SevenNet-l3i5+D3(BJ) (machine-learned potential) predicts that Bi<sub>3</sub>SbSeTe<sub>5</sub> (space group Cm, monoclinic) has a Hill shear modulus of 15.76 GPa, an E<sub>VRH</sub> of 41.44 GPa, a ν<sub>H</sub> of 0.315, a v<sub>L</sub> (polycrystal) of 2.778 km/s, a polycrystalline transverse sound velocity of 1.445 km/s and a Debye temperature from elastic wave velocities of 151.3 K.
PET-OMAD-S (machine-learned potential) predicts that MoTiGe<sub>2</sub>Si<sub>2</sub> (space group C2, monoclinic) has a Hill shear modulus of 104.7 GPa, an E<sub>VRH</sub> of 255.7 GPa, a ν<sub>H</sub> of 0.221, a v<sub>L</sub> (polycrystal) of 6.617 km/s, a polycrystalline transverse sound velocity of 3.958 km/s and a Debye temperature from elastic wave velocities of 537.2 K.
PET-OMat-S+D3(BJ) (machine-learned potential) gives ZnMgSi<sub>2</sub>As<sub>4</sub> (space group I-4, tetragonal) a Hill shear modulus of 34.84 GPa, an E<sub>VRH</sub> of 89.41 GPa, a highest zone-center phonon frequency of the computed cell of 394.8 cm⁻¹, a ν<sub>H</sub> of 0.283, a v<sub>L</sub> (polycrystal) of 5.271 km/s and a polycrystalline transverse sound velocity of 2.898 km/s.
PET-OMat-S (machine-learned potential) predicts that ordered KCl<sub>0.6</sub>Br<sub>0.4</sub> (space group Immm, orthorhombic) has a Hill shear modulus of 8.35 GPa and an E<sub>VRH</sub> of 21.00 GPa.
PET-OMAD-S (machine-learned potential) predicts that Cd<sub>3</sub>ZnTeSe<sub>2</sub>S (space group Cm, monoclinic) has a Hill shear modulus of 17.16 GPa, an E<sub>VRH</sub> of 46.42 GPa, a highest zone-center phonon frequency of the computed cell of 262.3 cm⁻¹, a mixing enthalpy with respect to P-42m Zn<sub>4</sub>TeSe<sub>2</sub>S and P-42m Cd<sub>4</sub>TeSe<sub>2</sub>S of 6.707 meV per atom, a ν<sub>H</sub> of 0.352 and a v<sub>L</sub> (polycrystal) of 3.696 km/s.
MACE-MPA-0+D3(BJ) (machine-learned potential) predicts that TiZrSrBaO<sub>6</sub> (space group F-43m, cubic) has a Hill shear modulus of 94.12 GPa, an E<sub>VRH</sub> of 237.1 GPa, a highest zone-center phonon frequency of the computed cell of 796.1 cm⁻¹, a ν<sub>H</sub> of 0.260, a v<sub>L</sub> (polycrystal) of 7.183 km/s and a polycrystalline transverse sound velocity of 4.092 km/s.
MACE-MPA-0 (machine-learned potential) predicts that Sn<sub>4</sub>Ge<sub>2</sub>HfSiO<sub>16</sub> (space group Fmmm, orthorhombic) has a Hill shear modulus of 97.90 GPa, an E<sub>VRH</sub> of 250.6 GPa, a highest zone-center phonon frequency of the computed cell of 782.1 cm⁻¹, a mixing enthalpy with respect to Pmmm Sn<sub>2</sub>GeSiO<sub>8</sub> and Pmmm Sn<sub>2</sub>GeHfO<sub>8</sub> of -22.89 meV per atom, a ν<sub>H</sub> of 0.280 and a v<sub>L</sub> (polycrystal) of 6.939 km/s.
PET-OMat-S (machine-learned potential) gives CdCa<sub>3</sub>N<sub>2</sub>I<sub>2</sub> (space group Cmm2, orthorhombic) a Hill shear modulus of 7.03 GPa, an E<sub>VRH</sub> of 19.60 GPa and a highest zone-center phonon frequency of the computed cell of 491.3 cm⁻¹.
Stillinger-Weber (force field) predicts that ordered ZnSe<sub>0.6</sub>Te<sub>0.4</sub> (space group Imm2, orthorhombic) has a Hill shear modulus of 31.88 GPa, an E<sub>VRH</sub> of 83.84 GPa, a ν<sub>H</sub> of 0.315, a v<sub>L</sub> (polycrystal) of 4.661 km/s, a polycrystalline transverse sound velocity of 2.422 km/s and a Debye temperature from elastic wave velocities of 275.9 K.
PET-OMat-S (machine-learned potential) predicts that Ga4AlP4As (space group Imm2) has a Hill shear modulus of 46.85 GPa, an E<sub>VRH</sub> of 115.9 GPa, a ν<sub>H</sub> of 0.237, a H<sub>V</sub> (empirical estimate) of 7.074 GPa, a v<sub>L</sub> (polycrystal) of 5.891 km/s and a polycrystalline transverse sound velocity of 3.459 km/s.
MACE-MPA-0 (machine-learned potential) predicts that AlGaAsSb (space group P3m1, trigonal) has a Hill shear modulus of 28.64 GPa, an E<sub>VRH</sub> of 73.79 GPa, a C11 of 97.30 GPa, a C12 of 41.51 GPa, a C13 of 32.05 GPa and a C33 of 117.0 GPa.
MACE-MPA-0+D3(BJ) (machine-learned potential) gives ordered InSb<sub>0.75</sub>P<sub>0.25</sub> (space group P-43m, cubic) a Hill shear modulus of 17.40 GPa, an E<sub>VRH</sub> of 46.59 GPa, a highest zone-center phonon frequency of the computed cell of 287.5 cm⁻¹, a mixing enthalpy with respect to F-43m InSb and F-43m InP of 15.94 meV per atom, a ν<sub>H</sub> of 0.339 and a H<sub>V</sub> (empirical estimate) of 2.627 GPa.
PET-OMat-S (machine-learned potential) gives ordered InSe<sub>0.5</sub>S<sub>0.5</sub> (space group Pmn2<sub>1</sub>, orthorhombic) (remark: doubtful: it relaxed to a cell whose proportions differ from the given one's by over 8%) a Hill shear modulus of 13.43 GPa, an E<sub>VRH</sub> of 32.35 GPa, a ν<sub>H</sub> of 0.205, a v<sub>L</sub> (polycrystal) of 2.670 km/s, a polycrystalline transverse sound velocity of 1.627 km/s and a Debye temperature from elastic wave velocities of 176.4 K.
MACE-MPA-0 (machine-learned potential) gives ZnCd<sub>4</sub>MgO<sub>6</sub> (space group Cm, monoclinic) a Hill shear modulus of 50.20 GPa, an E<sub>VRH</sub> of 133.7 GPa, a highest zone-center phonon frequency of the computed cell of 471.5 cm⁻¹ and a mixing enthalpy with respect to C2/m Mg<sub>5</sub>ZnO<sub>6</sub> and C2/m Cd<sub>5</sub>ZnO<sub>6</sub> of 25.67 meV per atom.
GGA-PBE gives MgGeN<sub>2</sub> (space group P3m1, trigonal) a Hill shear modulus of 69.42 GPa, an E<sub>VRH</sub> of 176.6 GPa, a C11 of 235.5 GPa, a C12 of 90.42 GPa, a C13 of 61.10 GPa and a C33 of 265.5 GPa.
PET-OMat-S (machine-learned potential) predicts that ordered Si<sub>1.5</sub>Sn<sub>0.5</sub>C (space group P1, triclinic) has a Hill shear modulus of 83.59 GPa and an E<sub>VRH</sub> of 203.7 GPa.
PET-OMat-S (machine-learned potential) gives YSc2N3 (space group C2/m) a Hill shear modulus of 132.2 GPa, an E<sub>VRH</sub> of 316.0 GPa, a ν<sub>H</sub> of 0.196, a v<sub>L</sub> (polycrystal) of 8.499 km/s, a polycrystalline transverse sound velocity of 5.228 km/s and a Debye temperature from elastic wave velocities of 737.3 K.
PET-OMAD-S (machine-learned potential) predicts that W<sub>3</sub>Hf<sub>3</sub>C<sub>2</sub>N<sub>4</sub> (space group P321, trigonal) has a Hill shear modulus of 184.7 GPa, an E<sub>VRH</sub> of 456.7 GPa, a highest zone-center phonon frequency of the computed cell of 708.3 cm⁻¹ and a mixing enthalpy with respect to P-6m2 HfWN<sub>2</sub> and P-6m2 HfWC<sub>2</sub> of -80.41 meV per atom.
EAM (force field) predicts that AlNiCo (space group P3m1, trigonal) has a Hill shear modulus of 69.42 GPa, an E<sub>VRH</sub> of 185.3 GPa, a C11 of 317.4 GPa, a C12 of 148.8 GPa, a C13 of 107.6 GPa and a C33 of 318.1 GPa.
PET-MAD-S 1.6 (machine-learned potential) predicts that PdTiSi<sub>2</sub> (space group P2<sub>1</sub>/m, monoclinic) has a Hill shear modulus of 31.89 GPa, an E<sub>VRH</sub> of 88.10 GPa, a ν<sub>H</sub> of 0.382, a v<sub>L</sub> (polycrystal) of 5.334 km/s, a polycrystalline transverse sound velocity of 2.334 km/s and a Debye temperature from elastic wave velocities of 318.7 K.
PET-MAD-S 1.6+D3(BJ) (machine-learned potential) gives Sn<sub>4</sub>ZrHf<sub>3</sub>S<sub>16</sub> (space group P2/m, monoclinic) a Hill shear modulus of 28.38 GPa, an E<sub>VRH</sub> of 70.49 GPa, a highest zone-center phonon frequency of the computed cell of 337.2 cm⁻¹, a mixing enthalpy with respect to Imma ZrSnS<sub>4</sub> and Imma HfSnS<sub>4</sub> of -0.561 meV per atom, a ν<sub>H</sub> of 0.242 and a v<sub>L</sub> (polycrystal) of 4.142 km/s.
PET-MAD-S 1.6+D3(BJ) (machine-learned potential) predicts that zinc blende GaP has a Hill shear modulus of 50.47 GPa, an E<sub>VRH</sub> of 125.4 GPa, a C11 of 126.5 GPa, a C12 of 58.49 GPa, a C44 of 65.79 GPa and a ν<sub>H</sub> of 0.242. Experiment gives it a shear modulus of 56.5 GPa, a Young's modulus of 140 GPa, a C11 of 140.5 GPa (quoted from Yogurtcu et al. 1981), a C12 of 62.5 GPa (cubic, single crystal), a C44 of 70.47 GPa (single crystal, 300 K) and a Poisson's ratio of 0.31 (single crystal).
PET-OMat-S+D3(BJ) (machine-learned potential) gives ordered GaTe0.125S0.125Se0.75 (space group Cm) a Hill shear modulus of 18.28 GPa, an E<sub>VRH</sub> of 45.55 GPa, a highest zone-center phonon frequency of the computed cell of 306.9 cm⁻¹, a mixing enthalpy with respect to Cm Ga<sub>4</sub>TeSe<sub>3</sub> and Cm Ga<sub>4</sub>SSe<sub>3</sub> of 3.381 meV per atom and a ν<sub>H</sub> of 0.246.
SevenNet-0 (machine-learned potential) gives ZrHfGe<sub>2</sub>O<sub>8</sub> (space group C222, orthorhombic) a Hill shear modulus of 51.00 GPa and an E<sub>VRH</sub> of 138.8 GPa.
MACE-MPA-0+D3(BJ) (machine-learned potential) predicts that SbAsI<sub>6</sub> (space group R3, rhombohedral) has a Hill shear modulus of 10.05 GPa, an E<sub>VRH</sub> of 23.61 GPa, a highest zone-center phonon frequency of the computed cell of 196.0 cm⁻¹, a mixing enthalpy with respect to R-3 SbI<sub>3</sub> and R-3 AsI<sub>3</sub> of 2.621 meV per atom and a ν<sub>H</sub> of 0.175.
PET-MAD-S 1.6 (machine-learned potential) predicts that ordered In<sub>0.5</sub>Al<sub>0.5</sub>P (space group Cm, monoclinic) has a Hill shear modulus of 37.71 GPa, an E<sub>VRH</sub> of 96.20 GPa, a ν<sub>H</sub> of 0.276, a H<sub>V</sub> (empirical estimate) of 5.694 GPa, a v<sub>L</sub> (polycrystal) of 5.746 km/s and a polycrystalline transverse sound velocity of 3.198 km/s.
PET-OMat-S (machine-learned potential) predicts that SnGeSSe (space group R3m, rhombohedral) has a Hill shear modulus of 20.85 GPa, an E<sub>VRH</sub> of 51.91 GPa, a C11 of 75.69 GPa, a C12 of 21.53 GPa, a C13 of 23.80 GPa and a C33 of 35.55 GPa.
PBE+D3(BJ) predicts that Ruddlesden–Popper Cs2CdCl4 (space group I4/mmm) has a Hill shear modulus of 8.21 GPa, an E<sub>VRH</sub> of 21.94 GPa, a C11 of 43.82 GPa, a C12 of 8.87 GPa, a C13 of 13.61 GPa and a C33 of 42.37 GPa.
EAM (force field) predicts that Pd<sub>3</sub>ZrCu<sub>4</sub> (space group Im-3m, cubic) has a Hill shear modulus of 25.57 GPa, an E<sub>VRH</sub> of 72.02 GPa, a highest zone-center phonon frequency of the computed cell of 276.2 cm⁻¹ and a ν<sub>H</sub> of 0.408.
EAM (force field) predicts that Pt<sub>3</sub>Pd (space group Pm-3m, cubic) has a Hill shear modulus of 64.08 GPa, an E<sub>VRH</sub> of 178.8 GPa, a highest zone-center phonon frequency of the computed cell of 182.5 cm⁻¹, a ΔE<sub>mix</sub> vs. Fm-3m Pt and Fm-3m Pd of 2.102 meV per atom, a ν<sub>H</sub> of 0.395 and a v<sub>L</sub> (polycrystal) of 4.378 km/s.
r2SCAN+rVV10 gives ordered InP<sub>0.5</sub>As<sub>0.5</sub> (space group P3m1, trigonal) a Hill shear modulus of 30.57 GPa, an E<sub>VRH</sub> of 79.28 GPa, a C11 of 109.2 GPa, a C12 of 48.24 GPa, a C13 of 35.52 GPa and a C33 of 128.2 GPa.
SevenNet-0 (machine-learned potential) predicts that Zn<sub>3</sub>Cd<sub>2</sub>MgO<sub>6</sub> (space group R3, rhombohedral) has a Hill shear modulus of 31.11 GPa, an E<sub>VRH</sub> of 85.41 GPa, a highest zone-center phonon frequency of the computed cell of 528.7 cm⁻¹, a mixing enthalpy with respect to P3m1 MgZnO<sub>2</sub> and P3m1 CdZnO<sub>2</sub> of -0.044 meV per atom, a ν<sub>H</sub> of 0.372 and a v<sub>L</sub> (polycrystal) of 5.316 km/s.